DFT results

- CaMg2As2 (P-3m1, No. 164), at 4 gigapascals: DFT (LDA) mean atomic volume 21.1 A^3/atom; vs experiment: CaMg2As2 (P-3m1) at ambient pressure: volume 23.26 Å³/atom (diffraction)
- wurtzite cadmium telluride: DFT (LDA) electron effective mass 0.05 m_0; vs experiment: CdTe (F-43m): electron mass 0.11 m_e (298 K)